Task: estimate the SevenNet-l3i5 (machine-learned potential) result for ordered Hf₀.₈Ti₀.₂N [R3̄m] (remark: without LO-TO splitting).
Answer: highest zone-center phonon 532 cm⁻¹

Task: estimate the PET-OMAD-S+D3(BJ) (machine-learned potential) result for tetradymite-type Sb₂SeTe₂ [R3̄m] ((0001) biaxial strain, ε_∥ = +1.6%, ε_⊥ = 0) (remark: without LO-TO splitting).
Answer: highest zone-center phonon 168 cm⁻¹
Experimentally, unstrained Sb2SeTe2 (rhombohedral tetradymite-type, R-3m) has a highest zone-centre phonon of 168 cm⁻¹ (300 K, polarised micro-Raman).

Task: estimate the PBE+D3(BJ) result for AlB₃N₂P₂ [Imm2] (remark: without LO-TO splitting).
Answer: highest zone-center phonon 1201 cm⁻¹

Task: estimate the PBE result for AlInN2 [P3m1] (remark: without LO-TO splitting).
Answer: highest zone-center phonon 691 cm⁻¹